DFT results

MgHgS2 [P-4m2], -3.6% biaxial strain in the (001) plane; PBE+D3(BJ); theoretical smallest direct gap: 1.121 eV
Li8HfO6 [R-3, No. 148]; HSE06@PBE; theoretical smallest direct gap: 7.442 eV
CsCl-type RhMn; DFT-PBEsol (remark: doubtful); mean Fermi velocity: 3.574 10⁵ m/s
ScCu2GaO4 [P-3m1]; mBJ; theoretical band gap: 1.4 eV
ordered In1.5Al0.5O3 [Cm, No. 8]; MACE-MPA-0 (machine-learned potential); lowest optical phonon at the zone centre (negative if imaginary): -84.65 cm⁻¹
ordered Ga0.5Al0.5N [Pm, No. 6], under biaxial strain of +1.5% in the (100) plane; HSE06@PBE; theoretical band gap: 2.9 eV
Sn2Si4C5Ge [Pm], -1% uniaxial strain along [100]; DFT-PBE; density of states within about 0.4 eV of the Fermi level: 0.084 states/eV per atom; energy relative to the unstrained cell: 1.158 meV/atom; uniaxial stress, positive in tension: -2.640 GPa
ZnSiN2 [P3m1, No. 156], under 1.5 GPa pressure; DFT-HSE06; theoretical band gap: 1.9 eV
YHfCoNi [Pmc2_1, No. 26]; DFT-PBE; volume: 18 Å³ per atom
IrCoCuAl [F-43m, No. 216]; DFT-PBE; volume: 13 Å³ per atom
Hf2SnGeO8 [P2]; DFT-r2SCAN; mean electron mass: 0.51 electron masses
wurtzite InSb; DFT-PBE (remark: doubtful); shear modulus (Hill average): 19.27 GPa; Young's modulus (Hill average): 49.26 GPa; elastic constant C11: 65.70 GPa; elastic constant C12: 26.44 GPa; elastic constant C13: 18.32 GPa; elastic constant C33: 75.38 GPa [lab value: InSb (F-43m): shear modulus 22.1 GPa (isotropic average of measured elastic constants); InSb (zincblende, F-43m): Young's modulus 61.9 GPa (isotropic polycrystal average)]
rock-salt PbTe [Fm-3m], +1.6% biaxial strain in the (111) plane; DFT-PBEsol; volume: 34 Å³ per atom [lab value: unstrained PbTe (Fm-3m): volume 33.36 Å³/atom (120 K, diffraction)]
Cd4P2Se [P-6m2, No. 187]; DFT-PBEsol; volume: 27 Å³ per atom
CrSBr [Pmmn], spins alternating (010) planes; DFT (LDA); largest spin moment on one atom: 2.584 μB [lab value: CrSBr (orthorhombic FeOCl-type, Pmmn): ordered moment 3.09 μB (for Cr, 1.8 K, neutron powder diffraction)]
SnSi5C6 [P3m1, No. 156], uniaxial ε_[0001] = +4.5%, ε⊥ = 0; HSE06@PBE; theoretical smallest direct gap: 2.651 eV
PtAl [Pm-3m, No. 221], at the lattice parameters of NiAl; DFT-PBEsol; density of states within about 0.2 eV of the Fermi level: 0.297 states/eV per atom; mean Fermi velocity: 10.44 10⁵ m/s
ordered SnS0.75Se1.25 [Cm, No. 8]; PBEsol+D3(BJ) (remark: doubtful); mean electron mass: 0.28 electron masses
TiVHfS6, sheet; DFT-PBE; work function: 5.7 eV
MnAl2B6 [R-3m, No. 166]; MACE-MPA-0 (machine-learned potential); energy of formation: -0.1 eV per atom
YGa3N4 [Cmmm, No. 65]; DFT-r2SCAN; energy of formation: -0.5 eV per atom
Ru2IrNiSi8 [R3m, No. 160], under 15 GPa pressure; DFT-PBE; volume: 14 Å³ per atom
cubic SrTiO3 [Pm-3m], +2.4% uniaxial strain along [111], other dimensions held; SevenNet-l3i5+D3(BJ) (machine-learned potential); energy relative to the unstrained cell: 6.407 meV/atom; uniaxial stress, positive in tension: 6.973 GPa
CdIn2GeO6 [P-6m2]; DFT-r2SCAN; volume: 13 Å³ per atom